DFT results

orthorhombic CaCl2·H2O (space group Pnma) | r²SCAN+rVV10 | theoretical electronic band gap 5.78 eV
tetragonal KMnP (space group P4/nmm) | r²SCAN+rVV10 | V/N 22.3 Å³ per atom; vs experiment: volume = 23.36 Å³/atom (diffraction)
monoclinic Tl3Mn2NpSe6 (space group C2/m) | DFT-HSE06 | theoretical electronic band gap 0.00 eV
monoclinic NaDyNiWO6 (space group P21) | r²SCAN+U | elastic shear modulus 72.4 GPa | E-modulus 187 GPa | ν 0.29 | density ρ 7.70 g/cm³ | bulk modulus under hydrostatic loading 152 GPa | Ranganathan–Ostoja-Starzewski anisotropy index 0.05
orthorhombic MgI2·8H2O (space group Cmce) | r²SCAN+rVV10 | O 2p electron count per atom (filled states) 5.1 | band center ε_2p − E_VBM of occupied O states -4.68 eV | H 1s electron count per atom (filled states) 0.4 | band center ε_1s − E_VBM of occupied H states -7.56 eV | I 5p electron count per atom (filled states) 5.6 | band center ε_5p − E_VBM of occupied I states -0.46 eV
orthorhombic Ca2SnS3 (space group Immm) | DFT-r2SCAN | Sn 5s electron count per atom (filled states) 1.9 | band center ε_5s − E_VBM of occupied Sn states -5.56 eV | Sn 5p electron count per atom (filled states) 1.7 | S 3p electron count per atom (filled states) 5.2 | band center ε_3p − E_VBM of occupied S states -3.00 eV
orthorhombic ZnInSb (space group Pnma) | r²SCAN+rVV10 | total solar absorptance of an opaque surface 32 % | daylight transmittance of a 10 nm film 6 % | energy width ΔE of the hyperbolic window 0.00 eV | mean ε2 over 800–2500 nm (interband only, no Drude term) 46
cubic Tm3PbC (space group Pm-3m) | DFT-r2SCAN | shortest Tm–C bond length 2.40 Å | shortest Tm–Pb bond length 3.40 Å